* hexagonal ordered GaSe₀.₅S₀.₅ in P6₃mc, -1.5% equibiaxial strain in (0001): r²SCAN+D4 conduction-band effective mass 0.51 m_0
* V2CSi in R-3m: r²SCAN ΔEf -0.48 eV atom⁻¹
* monoclinic In₂Ge₂O₇, strained +3.6% in shear between [100] and [010]: PBE hole conductivity effective mass (directional harmonic mean) 1.298 m_0
* trigonal SnSSe in P3̄m1: HSE06@PBE computed minimum direct band gap 1.831 eV
* Ge2Bi2Te5 in Cm: PBE ρ_calc 6.564 g/cm3, mean nearest-neighbour distance 2.881 Å, length of lattice vector a 13.85 Å, unit-cell parameter b 6.209 Å, unit cell dimension c 9.780 Å, β (conventional cell) 133.7 ° [expt.: Ge2Bi2Te5 (trigonal, P-3m1): density = 7.28 g/cm³ (87 K, calculated from lattice parameters)]
* trigonal Ge₂Sc₂Te₅ in P3̄m1, +2% [11̄00] uniaxial strain: rVV10 mean transverse strain ε_trans -0.484 %
* rhombohedral ordered Mg₀.₄Cd₀.₄Hg₀.₂Se in R3m: PET-MAD-S 1.6 (machine-learned potential) bulk modulus 48 GPa
* rutile-type PdF₂ in P4₂/mnm: PBEsol ΔEf -1.04 eV atom⁻¹ [expt.: formation enthalpy = -495 kJ/mol (at 298 K, by solution calorimetry)]
* hexagonal ordered W₀.₅Mo₀.₅N in P6₃/mmc, -0.75% equibiaxial strain in (0001): PBEsol density of states within about 0.2 eV of the Fermi energy 0.354 states/eV per atom
* K2NbBiO6 in R3: MACE-MPA-0 (machine-learned potential) ΔEf -1.94 eV atom⁻¹
* trigonal Sb₃GaAs₄ in P3m1: PBE density of states within about 0.2 eV of the Fermi energy 0.319 states/eV per atom
* trigonal ordered Ga₀.₅Al₁.₅AsN₃ in P3m1: PET-MAD-S 1.6 (machine-learned potential) ΔEf -0.54 eV atom⁻¹